Computed values

Calculations on ZnCdGa4O8 (F-43m) (-4.5% biaxial strain in the (001) plane) with DFT (PBEsol) yield an E_strained − E_unstrained of 27.64 meV/atom and a mean in-plane stress (negative in compression) of -9.066 GPa.
Calculations on cubic ferrous chromite (Fd-3m) (+2% biaxial strain in the (001) plane, other dimensions held) with r2SCAN+rVV10 yield a maximum local spin moment of 3.275 μB.
With PET-OMAD-S (machine-learned potential), we obtain for tetragonal CdK2SiSe4 (I-4) (+0.5% uniaxial strain along [110]) an E_strained − E_unstrained of -0.038 meV/atom and a σ (uniaxial, tension positive) of -0.079 GPa.
With rVV10, we obtain for a two-dimensional structure of Bi2ZrHfBr2 an average DOS within approximately ±0.2 eV of the Fermi level of 0.521 states/eV per atom.
Experiment gives unstrained SrTiO3 (perovskite, I4/mcm) a band gap of 3.26 eV (single crystal, 3 K, optical absorption). Calculations on tetragonal strontium titanium oxide (I4/mcm) (+4.5% shear strain between [110] and [001]) with HSE06 hybrid DFT yield a computed direct gap Eg,dir of 3.340 eV.
With PBE+U, we obtain for GeVCO5 (P31) a lattice parameter a of 6.753 angstrom and a c-axis lattice parameter of 6.357 angstrom.
When YTaO4 (P2/c) is measured, the volume is 12.25 Å³/atom (diffraction). With SevenNet-l3i5+D3(BJ) (machine-learned potential), we obtain for tetragonal yttrium orthotantalate (P-4m2) a mean atomic volume of 11 Å3/atom.
With DFT (PBEsol), we obtain for TaSiC2 (P3m1) a lattice parameter a of 3.195 angstrom, a c-axis lattice parameter of 5.516 angstrom, a ρ_calc of 7.935 g/cc, a mean NN distance of 1.956 angstrom, a shortest Ta nearest-neighbour distance of 2.046 angstrom and a maximum distance from Ta to its first-shell neighbors of 2.161 angstrom.
With PET-OMat-S (machine-learned potential), we obtain for orthorhombic In3CoNi2 (Cmmm) a bulk modulus K of 103 GPa.
With SevenNet-0 (machine-learned potential), we obtain for orthorhombic LiAsCr4O8 (Imm2) (remark: doubtful) a lowest q = 0 optical phonon frequency ν_opt (minus sign if imaginary) of 141.4 cm^-1.
With DFT (PBEsol), we obtain for GeSi6C (Pm) a shortest C nearest-neighbour distance of 1.933 angstrom and a maximum distance from C to its first-shell neighbors of 2.071 angstrom.
With AM05, we obtain for orthorhombic Cu3Ir (Cmmm) (at 4 GPa) an average DOS within approximately ±0.2 eV of the Fermi level of 0.549 states/eV per atom and an avg. Fermi velocity vF of 5.105 10⁵ m/s.
Calculations on a two-dimensional structure of cadmium monoxide (-1.2% biaxial strain in its plane) with DFT-LDA yield a maximum phonon frequency at Γ (simulation cell) of 525.5 cm^-1.
With EAM (force field), we obtain for L12 PtPd3 (Pm-3m) a mean atomic volume of 15 Å3/atom.
With DFT (PBE), we obtain for monoclinic AgMo5 (P2/m) (+2% uniaxial strain along [001]) a mean atomic volume of 16 Å3/atom.
Calculations on cubic ferrous selenide (F-43m) with MS2 (remark: not the ground state) yield an average DOS within approximately ±0.2 eV of the Fermi level of 1.311 states/eV per atom, an avg. Fermi velocity vF of 3.135 10⁵ m/s, a spin polarization near the Fermi level of -54.61 % and a maximum local spin moment of 2.789 μB.
With DFT (PBEsol), we obtain for a two-dimensional structure of WAsBr (+2% biaxial strain in its plane) a computed direct gap Eg,dir of 0.836 eV.
Calculations on tetragonal SiZrO4 (I-4m2) with PBE0 yield a computed direct gap Eg,dir of 5.735 eV.
Calculations on LiInSnO4 (Pmc21) with SevenNet-l3i5 (machine-learned potential) yield a mean atomic volume of 13 Å3/atom.
With GFN1-xTB (tight binding), we obtain for trigonal WSSe (P-3m1) (P-3m1 order with 10% unlike pairs) a mean atomic volume of 18 Å3/atom.
With WC, we obtain for cubic AuAg3 (Pm-3m) (on the lattice of Ag3In) (remark: doubtful) an avg. Fermi velocity vF of 10.43 10⁵ m/s.
With DFT (PBEsol), we obtain for tetragonal Nb2Al2Ca3BaO12 (I4mm) a ΔHf of -3.0 eV per atom.
Calculations on a two-dimensional structure of gallium monoselenide (+0.8% biaxial strain in its plane) with DFT (PBE) yield an electron affinity (EA) of 4.1 eV.
Calculations on Cd2Zn3S5 (R3m) (-3% biaxial strain in the (11-20) plane, other dimensions held) with mBJ yield a directionally averaged hole effective mass (harmonic mean) of 0.731 m_0.
With GFN1-xTB (tight binding), we obtain for trigonal Al3Ga3As5Sb (P3m1) (+1% biaxial strain in the (0001) plane) a lowest q = 0 optical phonon frequency ν_opt (minus sign if imaginary) of 25.42 cm^-1.
With r2SCAN meta-GGA, we obtain for zinc-blende gallium monoarsenide (F-43m) (+3% biaxial strain in the (001) plane) an E_strained − E_unstrained of 14.84 meV/atom and a mean in-plane stress (negative in compression) of 3.352 GPa.
Calculations on VAl2Ge (P4/mmm) with DFT (PBE) yield a ΔHf of 0.0 eV per atom.
Calculations on a two-dimensional structure of molybdenum(IV) selenide with DFT-LDA yield a computed band-gap energy of 0.0 eV.
With r2SCAN meta-GGA, we obtain for rhombohedral VWTiC2 (R3m) (+1.2% biaxial strain in the (0001) plane) an average DOS within approximately ±0.2 eV of the Fermi level of 0.398 states/eV per atom, an E_strained − E_unstrained of 4.764 meV/atom and a mean in-plane stress (negative in compression) of 5.777 GPa.
With DFT (PBE), we obtain for PbCd2ZnSe4 (P3m1) a lattice parameter a of 4.305 angstrom, a c-axis lattice parameter of 15.15 angstrom, a ρ_calc of 5.553 g/cc, a mean NN distance of 2.644 angstrom, a shortest Zn nearest-neighbour distance of 2.530 angstrom and a maximum distance from Zn to its first-shell neighbors of 2.569 angstrom.
In the lab, C (diamond, Fd-3m) shows a shear modulus of 534.3 GPa (Brillouin scattering), a Young's modulus of 1200 GPa (298 K) and a Poisson's ratio of 0.07 (indenter). In the lab, C (phase not stated) shows a Vickers hardness of 8000 kgf/mm². Calculations on C (Ia-3) with DFT (PBEsol) yield a shear modulus (VRH average) of 533.1 GPa, a Young's modulus E in the Hill approximation of 1114 GPa, a structural energy difference relative to the P63/mmc form of 667.9 meV/atom, a Poisson's ratio (Voigt–Reuss–Hill average) of 0.045 and a Vickers hardness (empirical model) of 80.49 GPa.
Calculations on tetragonal RuTiSr2O6 (P4/mmm) (+2.4% biaxial strain in the (001) plane, other dimensions held) with DFT (PBEsol) (remark: doubtful) yield a spin polarization near the Fermi level of 16.42 % and a maximum local spin moment of 0.408 μB.